Computed values

Task: estimate the GW (G₀W₀@HSE06) result for triclinic C18H10Cl2O2S2 in P-1, triclinic (external pressure of 0.5 GPa).
Answer: calculated band gap 3.23 eV
Experiment gives C18H10Cl2O2S2 (P-1) at ambient pressure an optical gap of 2.08 eV (295 K, optical spectroscopy).

Task: estimate the r2SCAN result for Ba2TlO3F in P4/nmm.
Answer: hole mass (harmonic mean over directions) 0.779 m_e

Task: estimate the HSE06 result for rhombohedral In2Ga3Al2P7 in R3m, rhombohedral (+0.75% [1-100] uniaxial strain).
Answer: calculated band gap 1.84 eV

Q: What does MACE-MPA-0+D3(BJ) (machine-learned potential) give for trigonal InGa2TeSe2 in P3m1, trigonal?
A: The volume is 28.0 Å³/atom.

Task: estimate the PBEsol result for orthorhombic CoPtNiSi3 in Pmm2, orthorhombic (-3.6% [100] uniaxial strain).
Answer: density of states within about 0.2 eV of the Fermi level 0.554 states/eV per atom, energy relative to the unstrained cell 2.098 meV/atom and uniaxial stress, positive in tension -0.879 GPa

Task: estimate the PBEsol result for orthorhombic Cu3Bi in Pmmn, orthorhombic (using the Cu3Sn cell parameters).
Answer: density of states within about 0.2 eV of the Fermi level 0.291 states/eV per atom

Task: estimate the r²SCAN+rVV10 result for CdHgS2 in P21/m.
Answer: formation energy -0.44 eV/atom

Q: What does PET-OMat-S (machine-learned potential) give for monoclinic Nb2NiSb in P21/m, monoclinic (using the Nb2NiAs cell parameters)?
A: The shear modulus (Hill average) is 48.78 GPa, the Young's modulus (Hill average) is 137.5 GPa, the Poisson's ratio (Hill average) is 0.409, the longitudinal speed of sound in a polycrystal is 5.712 km/s, the transverse speed of sound in a polycrystal is 2.242 km/s and the elastic Debye temperature is 302.3 K.

Task: estimate the rVV10 result for monoclinic IrI3 in C2/m, monoclinic.
Answer: shear modulus (Hill average) 12.66 GPa, Young's modulus (Hill average) 32.47 GPa and Poisson's ratio (Hill average) 0.282

Q: What does PET-OMat-S (machine-learned potential) give for orthorhombic Zr3Ru2Cu in Cmmm, orthorhombic?
A: The bulk modulus is 154 GPa.

Task: estimate the r2SCAN result for tetragonal CoPtAg2Al4 in P4mm, tetragonal (remark: without LO-TO splitting).
Answer: highest zone-center phonon frequency 389 cm-1

Task: estimate the mBEEF result for SrAu2P2 in I4/mmm (on the lattice of SrNi2P2).
Answer: density of states within about 0.2 eV of the Fermi level 0.315 states/eV per atom

Q: What does mBEEF give for orthorhombic LiCoN in Pmn21, orthorhombic?
A: The density of states within about 0.2 eV of the Fermi level is 0.456 states/eV per atom.

Q: What does MVS give for tetragonal Mn7CuN2 in P4/mmm, tetragonal?
A: The density of states within about 0.2 eV of the Fermi level is 0.570 states/eV per atom, the spin polarisation near the Fermi level is -47.57 % and the largest spin moment on one atom is 4.002 μB.

Task: estimate the r2SCAN result for trigonal InSiO3 in P-31m, trigonal (using the InGeO3 cell parameters).
Answer: mean electron effective mass 0.28 m_e

Task: estimate the PET-OMAD-S (machine-learned potential) result for orthorhombic Au2Ag3 in Immm, orthorhombic.
Answer: volume 16.7 Å³/atom

Q: What does PET-OMat-S (machine-learned potential) give for tetragonal ordered Sc4RuZn0.5Hg0.5 in I4/mmm, tetragonal?
A: The elastic constant C44 is 41.10 GPa, the Poisson's ratio (Hill average) is 0.305, the longitudinal speed of sound in a polycrystal is 4.524 km/s, the transverse speed of sound in a polycrystal is 2.396 km/s and the elastic Debye temperature is 289.3 K.

Task: estimate the optB88-vdW result for trigonal PbSiP2 in P3m1, trigonal ((0001)-plane biaxial strain: -1.5%) (remark: doubtful: the gap is so narrow that the bands may be crossed or inverted).
Answer: calculated smallest direct gap 0.705 eV

Q: What does MACE-MPA-0+D3(BJ) (machine-learned potential) give for cubic Li9NSe3 in Pm-3m, cubic?
A: The formation energy is -1.09 eV/atom.

Task: estimate the DD-r²SCANH result for trigonal ordered NaNbSe1.5Te0.5 in P3m1, trigonal.
Answer: calculated smallest direct gap 1.418 eV

Q: What does PBEsol give for rhombohedral Na2HgSnCl6 in R3, rhombohedral?
A: The calculated band gap is 1.58 eV.

Task: estimate the PBEsol result for trigonal Sr3Ga3Si2SbO14 in P321, trigonal.
Answer: median energy of the optical transitions 10.13 eV

Q: What does M06-HF give for rhombohedral Ag2HfWO6 in R3, rhombohedral?
A: The calculated smallest direct gap is 10.75 eV.

Q: What does LDA give for orthorhombic PbZnSe2 in Pmmn, orthorhombic (remark: without LO-TO splitting)?
A: The highest zone-center phonon frequency is 240 cm-1.